{"compound": "Na3As", "space_group": "#225", "system": "-1.5% uniaxial strain along [110]", "method": "r²SCAN", "volume [Å³/atom]": 22, "measured": "unstrained Na3As (P63/mmc): volume 25.17 Å³/atom (diffraction)"}
{"compound": "SrPbTi2O6", "space_group": "#123", "system": "+1.2% biaxial strain in the (001) plane", "method": "GGA-PBE", "remark": "doubtful", "hole eff. mass (directional harmonic avg.) [mₑ]": 1.694}
{"compound": "Cd2SSe", "space_group": "P4/mmm", "system": "-0.8% uniaxial strain along [001]", "method": "GGA-PBEsol", "average lateral strain [%]": 0.237}
{"compound": "cubic AlP", "method": "GGA-PBE", "volume [Å³/atom]": 21}
{"compound": "Ba2SrTi3O9", "space_group": "Cmmm", "system": "at 12 GPa", "method": "r²SCAN", "conduction-band effective mass [mₑ]": 0.59}
{"compound": "Ga3AlO6", "space_group": "R3", "system": "+1.5% biaxial strain in the (0001) plane", "method": "GGA-PBE", "hole eff. mass (directional harmonic avg.) [mₑ]": 1.706, "strain energy E_s [meV atom⁻¹]": 5.801, "average in-plane normal stress (+ tensile, − compressive) [GPa]": 6.549}
{"compound": "eta2-AlCu", "system": "started as P-1", "method": "r²SCAN", "volume [Å³/atom]": 14, "measured": "volume 14.03 Å³/atom (diffraction)"}
{"compound": "SnNbGe2", "space_group": "#25", "method": "GGA-PBEsol", "volume [Å³/atom]": 24}
{"compound": "W3GeSi5", "space_group": "#42", "system": "-3% uniaxial strain along [001], other dimensions held", "method": "GGA-PBE", "remark": "doubtful", "near-Fermi-level density of states (DOS, window half-width ≈ 0.2 eV) [states/eV per atom]": 0.086}
{"compound": "RuCo2Si6", "space_group": "#71", "method": "GGA-PBEsol", "near-Fermi-level density of states (DOS, window half-width ≈ 0.2 eV) [states/eV per atom]": 0.445}
{"compound": "Fe", "space_group": "#229", "system": "-1.6% biaxial strain in the (001) plane", "method": "WC", "near-Fermi-level density of states (DOS, window half-width ≈ 0.2 eV) [states/eV per atom]": 0.933, "average Fermi velocity [10⁵ m/s]": 4.427, "spin polarisation of the electronic states near the Fermi level [%]": 36.26, "largest atomic spin magnetic moment [Bohr magnetons]": 2.013, "measured": "unstrained Fe (Im-3m): ordered moment 2.18 μB (for Fe, net of 3d and 4s parts, neutron diffraction)"}
{"compound": "Co4B3", "space_group": "#15", "system": "+3% biaxial strain in the (100) plane, other dimensions held", "method": "GGA-PBE", "mean nearest-neighbor separation [Å]": 1.999, "shortest B nearest-neighbour distance [Å]": 1.891, "longest center-to-vertex distance in the B coordination polyhedron [Å]": 2.572}
{"compound": "zinc blende SiC", "method": "GGA-PBE", "hole eff. mass (directional harmonic avg.) [mₑ]": 0.492, "measured": "hole mass 0.45 m_e (3C)"}
{"compound": "Na2PdC2", "space_group": "#164", "system": "+2.4% biaxial strain in the (0001) plane, other dimensions held", "method": "GGA-PBEsol", "computed band gap [eV]": 0.7, "measured": "unstrained Na2PdC2 (P-3m1): smallest direct gap 2.09 eV (powder, diffuse reflectance)"}
{"compound": "Hf4N4SO", "space_group": "#8", "method": "GGA-PBE", "volume [Å³/atom]": 21}
{"compound": "MoSSe", "system": "isolated sheet, -0.75% uniaxial strain in its plane, at right angles to a shortest lattice vector", "method": "GGA-PBEsol", "hole eff. mass (directional harmonic avg.) [mₑ]": 0.671, "strain energy E_s [meV atom⁻¹]": 0.759, "2D uniaxial stress σ (positive in tension) [N/m]": -0.944}